Computed values

Task: estimate the r2SCAN+SOC result for In3As2 (#164).
Answer: atomic volume 26.6 Å^3/atom

Task: estimate the HSE06 result for Sc4Sb3S (#65) (on the lattice of Sc4As3S) (remark: without LO-TO splitting).
Answer: highest Γ-point phonon frequency 340 cm⁻¹

Task: estimate the r2SCAN result for Be3HgS2Se2 (#25).
Answer: a-axis lattice constant 3.646 angstrom, b-axis length 3.680 angstrom, cell parameter along the c axis 10.90 angstrom, D_calc 5.102 g cm⁻³, average nearest-neighbor distance 2.221 angstrom and shortest bond length from Se to its first coordination sphere 2.223 angstrom

Q: What does r2SCAN give for Y2LuCrO (P4/mmm) (at 15 GPa)?
A: The atomic volume is 18.4 Å^3/atom.

Task: estimate the PBEsol result for AgBSe2 (#9) (at 4 GPa) (remark: without LO-TO splitting).
Answer: highest Γ-point phonon frequency 808 cm⁻¹

Task: estimate the PBEsol result for A15 V3Ga (Pm-3n).
Answer: mean density of states in a window of roughly ±0.2 eV centred on E_F 1.844 states/eV per atom

Q: What does PBEsol give for Nb3B4 (Immm) (+1.5% shear strain between [010] and [001])?
A: The wavenumber of the lowest-lying optical phonon at the Brillouin zone centre (negative if imaginary) is 199.8 cm⁻¹.

Q: What does BLYP give for Al2HgZnSr (#63)?
A: The mean density of states in a window of roughly ±0.4 eV centred on E_F is 0.389 states/eV per atom and the maximum zone-centre phonon frequency ω_max of the modelled cell is 245.2 cm⁻¹.

Task: estimate the B1WC result for NaKSe (#129).
Answer: calculated E_g^dir 3.031 eV

Task: estimate the LDA result for RuO2 (P42/mnm).
Answer: mean density of states in a window of roughly ±0.4 eV centred on E_F 0.650 states/eV per atom

Task: estimate the optB86b-vdW result for AcRbSe2 (#194).
Answer: calculated E_g^dir 2.615 eV

Q: What does HISS give for ordered Cd0.5Zn0.5O (#156)?
A: The calculated E_g^dir is 1.607 eV.

Q: What does LDA give for ordered K0.5Na0.5BaBr3 (#146)?
A: The electron band mass is 0.34 m₀.

Q: What does r2SCAN+SOC give for Sn2PbSi (P-6m2)?
A: The mean density of states in a window of roughly ±0.2 eV centred on E_F is 0.157 states/eV per atom.

Task: estimate the BEEF-vdW result for WReS3Te (P3m1) (+1.12% shear strain between [0001] and [1-100]).
Answer: calculated band gap E_g 0.00 eV

Q: What does r2SCAN give for ordered Hf0.5Ti0.5Ta2 (#216)?
A: The atomic volume is 19.3 Å^3/atom.

Task: estimate the vdW-DF3-opt1 result for CuI (#164).
Answer: calculated E_g^dir 1.528 eV
In the lab, CuI (F-43m) shows a band gap of 2.95 eV.

Q: What does mTASK give for α-GaAgO2 (#166) (+2% uniaxial strain along [11-20], other dimensions held)?
A: The calculated band gap E_g is 1.48 eV.
Experiment gives unstrained GaAgO2 (R-3m) an optical gap of 2.38 eV (optical onset).

Task: estimate the PBEsol result for In2STe2 (Imm2).
Answer: ΔE_f -0.33 eV atom⁻¹

Q: What does PBEsol give for Zn3IrSn8 (Pm-3m)?
A: The mean density of states in a window of roughly ±0.4 eV centred on E_F is 0.503 states/eV per atom, the C11 is 84.80 GPa, the C12 is 54.14 GPa and the C44 is -8.86 GPa.

Q: What does r2SCAN give for CsYIn2I2Br4 (P1)?
A: The calculated band gap E_g is 2.82 eV.

Q: What does MS-B86bl give for CdBaF4 (#63) (remark: doubtful)?
A: The harmonic average of the effective mass of holes over crystal directions is 2.358 m₀.

Q: What does WC give for Zr3BC3 (#123)?
A: The atomic volume is 12.2 Å^3/atom.

Task: estimate the WC result for RuBr3 (C2/m).
Answer: total magnetic moment per atom 0.25 μ_B/atom

Q: What does r2SCAN give for TaS (#194)?
A: The atomic volume is 15.3 Å^3/atom.

Task: estimate the Stillinger-Weber (force field) result for ordered Cd0.6Zn0.4Se0.4Te0.6 (#160) (+1.5% biaxial strain in the (0001) plane) (remark: without LO-TO splitting).
Answer: highest Γ-point phonon frequency 289 cm⁻¹

Task: estimate the DSH result for ScIn3GaN5 (R3m).
Answer: calculated E_g^dir 1.471 eV

Task: estimate the r2SCAN result for VTaSi2Sb2 (#99).
Answer: atomic volume 17.3 Å^3/atom

Task: estimate the HISS result for Al2ZnNiEu (#107) (remark: without LO-TO splitting).
Answer: highest Γ-point phonon frequency 297 cm⁻¹

Q: What does MACE-MPA-0 (machine-learned potential) give for Mg4GeTe3S2 (#8) (remark: without LO-TO splitting)?
A: The highest Γ-point phonon frequency is 261 cm⁻¹.

Task: estimate the PET-OMAD-S (machine-learned potential) result for InB4PSb4 (#82).
Answer: atomic volume 18.6 Å^3/atom

Task: estimate the WC result for ordered Ge0.5Si0.5C (#160) (at 15 GPa).
Answer: calculated band gap E_g 0.17 eV